Simulation summary

With PET-OMAD-S (machine-learned potential), we obtain for NaLi3F4 (space group Pm-3m, cubic) an energy of mixing from LiF and NaF in the Fm-3m structure of 76.15 meV/atom.
With revTPSS, we obtain for NbN (space group P63mc, hexagonal) (remark: doubtful: it includes the strain energy of another functional's geometry) an energy relative to the P63/mmc structure of 496.9 meV/atom.
Calculations on HfSnS4 (space group I-4, tetragonal) with AM05 yield an electron effective mass of 0.61 m_e.
Calculations on LiNi2Sn (space group Fm-3m) with DFT (LDA) yield a volume of 12.5 Å³/atom. Experimentally, LiNi2Sn (Fm-3m) has a volume of 13.25 Å³/atom (diffraction).